Calculated properties

| formula | space group | functional | result | observed |
|---|---|---|---|---|
| anatase-type SnO<sub>2</sub> | I4<sub>1</sub>/amd | rigid-ion Morse (force field) | G<sub>VRH</sub> 67.05 GPa; polycrystalline Young's modulus (Hill) 177.5 GPa; relative energy E<sub>rel</sub> (reference: Pbca structure) 38.53 meV/atom; Voigt-Reuss-Hill Poisson ratio ν<sub>VRH</sub> 0.324; polycrystalline longitudinal sound velocity 6.389 km s⁻¹; v<sub>t</sub> (polycrystal) 3.260 km s⁻¹ | SnO2 (P42/mnm): shear modulus 101.7 GPa, Young's modulus 263 GPa (298 K), Poisson's ratio 0.29 (298 K), longitudinal speed of sound 7.05 km/s; SnO2 (cassiterite, P42/mnm): transverse speed of sound 3.4 km/s (mean value for mineral) |
| YAu2Cu3O6 | C2/m | MACE-MPA-0 (machine-learned potential) | G<sub>VRH</sub> 15.34 GPa; polycrystalline Young's modulus (Hill) 43.24 GPa; Voigt-Reuss-Hill Poisson ratio ν<sub>VRH</sub> 0.409; polycrystalline longitudinal sound velocity 3.793 km s⁻¹; v<sub>t</sub> (polycrystal) 1.486 km s⁻¹; θ<sub>D</sub> from the mean sound velocity 201.9 K | - |